triclinic Ni$_{3}$IrAs$_{4}$S$_{4}$ (P1, triclinic) was studied in OFR2, where its density equals 7.17 g/cm³ and its states at Fermi level equals 0.62 per eV per atom.
trigonal Ti$_{4}$Cd$_{4}$InB$_{6}$ (P3m1, trigonal) was studied in DFT-r2SCAN, where its net magnetic moment equals 0.00 μB per atom.
monoclinic Zn$_{4}$Be$_{6}$Ge$_{3}$Si$_{7}$N$_{20}$ (Pm, monoclinic) (carriers: electrons) was studied in DFT-HSE06, where its least vertical distance from the electrons' band to the next, near its edge, in HSE06 equals 0.13 eV and its least vertical distance from the electrons' band to the next, near its edge, in HSE06, up to 5 eV equals 0.13 eV.
Within DFT-r2SCAN, V13S16 (P-1) is found to have a bulk modulus of 87 GPa.
orthorhombic Li$_{4}$BaZn (Cmmm, orthorhombic) was studied in DFT-r2SCAN, where its volume equals 25.9 Å³ per atom.
Within HSE06+D3, rhombohedral PbF$_{3}$ (R-3, rhombohedral) is found to have a net magnetic moment of 0.00 μB per atom.
A (103) slab of orthorhombic YTi$_{3}$TaN$_{5}$ (Pmmn, orthorhombic) was studied in DFT-PBEsol, where its surface energy equals 1.49 J/m².
Sr2AlSi2O6N (P-421m) was studied in DFT-r2SCAN, where its formation energy equals -3.04 eV per atom.
Within DFT-HSE06, UZn₁₄Mg₆Te₃O₃₂ (C2) is found to have a volume of 11.3 Å³ per atom.
Within DFT-r2SCAN, trigonal SnGe$_{8}$S$_{12}$ (P312, trigonal) is found to have a volume of 27.0 Å³ per atom.
tetragonal ordered In$_{0.25}$Al$_{0.75}$N (I-42m, tetragonal) was studied in DFT-HSE06, where its computed least direct gap equals 3.76 eV.
Mn8Sb15AsO33 (Pm) was studied in r²SCAN+U, where its volume equals 16.2 Å³ per atom.
TcHg₈Mg₇Se₈S₈ (R3m) was studied in r²SCAN+rVV10, where its formation energy equals -0.75 eV per atom.
HgZn2 (P-3m1) was studied in DFT-r2SCAN, where its density equals 10.22 g/cm³, its energy above competing phases equals 141 meV/atom, its cohesive energy equals 0.99 eV/atom and its states at Fermi level equals 0.30 per eV per atom.
triclinic Tl$_{3}$In$_{5}$(OH)$_{16}$F$_{8}$ (P-1, triclinic) was studied in HSE06+D3, where its net magnetic moment equals 0.00 μB per atom.
Within HSEsol, RhIn₈Ag₇Cs₁₆Cl₄₈ (Fm3̄m) is found to have a formation energy of -1.54 eV per atom.
Within r²SCAN+rVV10, orthorhombic Rb$_{2}$CuVTe$_{4}$ (Fddd, orthorhombic) is found to have a volume of 34.6 Å³ per atom.
A neutral aluminum vacancy defect (VAl) in hexagonal ordered AlSb$_{0.25}$As$_{0.75}$ (P6$_{3}$mc, hexagonal) was studied in r²SCAN+rVV10, where its change of the net moment by a vacancy equals 0.00 μB.
Within r²SCAN+rVV10, a (110) slab of tetragonal La$_{2}$InGe$_{2}$ (P4/mbm, tetragonal) is found to have a surface energy of 1.06 J/m².
A (111) slab of epsilon-dititanium nitride was studied in DFT-r2SCAN, where its surface energy equals 2.49 J/m².
rhombohedral MgZrN$_{2}$ (R3m, rhombohedral) was studied in DFT-r2SCAN, where its net magnetic moment equals 0.00 μB per atom.
Within DFT-r2SCAN, TlO2 (I4/mmm) is found to have a volume of 13.2 Å³ per atom.
Within r²SCAN+U, Ba4Mn3Ga(P2O7)4 (P1) (remark: the magnetic order is undecided) is found to have a largest atomic moment of 4.19 μB, a magnetisation of 0.12 T and a lead of parallel spins over the best other order of -2 meV per magnetic atom.
Within DFT-HSE06, monoclinic BeSi$_{4}$O$_{9}$ (C2, monoclinic) is found to have a volume of 12.2 Å³ per atom.
BaRuO3 (P63/mmc) was studied in DFT-r2SCAN (remark: the magnetic order is undecided), where its net magnetic moment equals 0.09 μB per atom. Experiment gives BaRuO3 (3C cubic perovskite, Pm-3m) a saturation moment per atom of 0.16 μB.
Within DFT-r2SCAN, NiIr3 (P63/mmc) is found to have a shear modulus of 126 GPa and a Young's modulus of 335 GPa.
Sr2TaVO6 (I4/m) was studied in r²SCAN+U, where its largest atomic moment equals 1.47 μB, its magnetisation equals 0.00 T and its lead of parallel spins over the best other order equals -32 meV per magnetic atom.
Within DFT-HSE06, cubic ordered Mg$_{0.5}$Zn$_{0.5}$O (Fd-3m, cubic) is found to have a volume of 9.5 Å³ per atom.
Within DFT-HSE06, scheelite SrWO4 (I41/a) is found to have a computed least direct gap of 6.18 eV, a computed band gap with spin-orbit coupling of 6.13 eV, a density of 6.27 g/cm³ and an energy above competing phases of -124 meV/atom. In experiments on SrWO4 (I41/a), the density is 6.35 g/cm³ (scheelite, calculated from X-ray cell).
Within DFT-HSE06, CuAlTe2 (Pmc21) is found to have a computed band gap of 1.71 eV. Measurements on CuAlTe2 (I-42d) find a band gap of 2.06 eV.
rhombohedral Al$_{3}$RuO$_{6}$ (R-3c, rhombohedral) was studied in DFT-r2SCAN, where its volume equals 9.0 Å³ per atom.
triclinic Ag$_{5}$Hf$_{2}$F$_{13}$ (P1, triclinic) was studied in r²SCAN+rVV10, where its bulk modulus equals 61 GPa.